Task: estimate the GW (G₀W₀@PBE) result for rocksalt CaO.
Answer: calculated bandgap energy 5.93 eV
Experiment gives it a band gap of 7.0 eV.

Q: What does PET-OMat-S (machine-learned potential) give for TaNbP2 (Imm2) (remark: without LO-TO splitting)?
A: The highest optical phonon frequency at Γ is 383 cm⁻¹.

Task: estimate the DFT (PBEsol) result for hexagonal NiSe (P63/mmc) (under an applied pressure of 2.5 GPa).
Answer: min. optical phonon freq. at Γ (imag. as negative) 106.2 cm⁻¹

Q: What does PET-OMat-S (machine-learned potential) give for InGe2SbTe5 (P3m1) (remark: doubtful: it includes the strain energy of another functional's geometry)?
A: The formation energy is -0.15 eV/atom.

Q: What does GW (G₀W₀@PBE) give for WO3 (Pm-3m) (-2% uniaxial strain along [110])?
A: The calculated bandgap energy is 1.04 eV.
Experiment gives unstrained WO3 (P21/c) a band gap of 2.7 eV (indirect).

Task: estimate the r2SCAN+D3(BJ) result for Al3As2Sb (P3m1) (biaxially strained by -1% in the (0001) plane).
Answer: cell volume per atom 24.3 A^3/atom

Task: estimate the PET-MAD-S 1.6 (machine-learned potential) result for CuBiNF (P3m1).
Answer: formation energy -0.25 eV/atom

Task: estimate the DFT (PBE) result for HfZrTi2O8 (I-4) (with the lattice vectors of HfZrGe2O8).
Answer: calculated bandgap energy 3.27 eV

Q: What does MACE-MPA-0+D3(BJ) (machine-learned potential) give for B4 MgO?
A: The cell volume per atom is 11.8 A^3/atom.
As measured, MgO (Fm-3m) has a volume of 9.34 Å³/atom (300 K, diffraction).

Task: estimate the MACE-MPA-0 (machine-learned potential) result for beta-FeSO4 (+1% [001] uniaxial strain).
Answer: cell volume per atom 12.6 A^3/atom
In the lab, unstrained FeSO4 (Pnma) shows a volume of 11.81 Å³/atom (293 K, diffraction).

Task: estimate the PBE0@PBE result for W3MoSe8 (Pmm2).
Answer: calculated bandgap energy 2.02 eV

Task: estimate the DFT (PBEsol) result for spinel MgRh2O4 (Fd-3m) (-3% uniaxial strain along [001]).
Answer: D_calc 6.349 g/cm^3, mean nearest-neighbour (NN) spacing 2.012 Å, shortest O nearest-neighbour distance 2.002 Å, longest O–neighbour distance in the first coordination sphere 2.043 Å and average Poisson strain 1.208 %

Task: estimate the DFT (PBEsol) result for FeCoPt2 (Cmmm).
Answer: magnetic moment per atom 1.45 μB/atom

Task: estimate the PW91 result for CdMnSe2 (R3m).
Answer: highest spin magnetic moment among all atomic sites 4.290 μ_B

Q: What does optB88-vdW give for HfZrO4 (P-4m2) (remark: without LO-TO splitting)?
A: The highest optical phonon frequency at Γ is 648 cm⁻¹.

Task: estimate the PET-OMAD-S+D3(BJ) (machine-learned potential) result for In3GaSe4 (P3m1) (biaxially strained by -1% in the (0001) plane).
Answer: cell volume per atom 25.9 A^3/atom

Task: estimate the SevenNet-0 (machine-learned potential) result for Sr2HfZrO6 (P4/mmm).
Answer: formation energy -3.31 eV/atom

Q: What does DFT (PBEsol) give for CoZnTe2 (P-4m2) (biaxially strained by +3% in the (001) plane)?
A: The perpendicular strain ε⊥ along the (001) normal is -3.942 %.

Q: What does MACE-MPA-0 (machine-learned potential) give for Ga3Al2P3Bi2 (R3m)?
A: The formation energy is -0.16 eV/atom.

Q: What does r2SCAN meta-GGA give for NaBi2 (Fd-3m)?
A: The cell volume per atom is 34.3 A^3/atom.

Q: What does PET-OMAD-S (machine-learned potential) give for ZrTiVN (P-6m2) (biaxially strained by -2% in the (0001) plane)?
A: The cell volume per atom is 13.6 A^3/atom.

Task: estimate the r2SCAN+D3(BJ) result for alpha-BeCl2 (Ibam) (+1.2% biaxial strain in the (001) plane).
Answer: longest Cl–neighbour distance in the first coordination sphere 2.026 Å and perpendicular strain ε⊥ along the (001) normal -0.122 %

Q: What does DFT (PBEsol) give for GeWO5 (Pm) (on the lattice of SnWO5) (remark: doubtful)?
A: The density of states N(E) averaged over approximately EF ± 0.2 eV is 0.055 states/eV per atom.

Task: estimate the DFT-LDA result for Ga2AlN3 (I-4m2).
Answer: second-order elastic constant C33 284.8 GPa and second-order elastic constant C44 164.8 GPa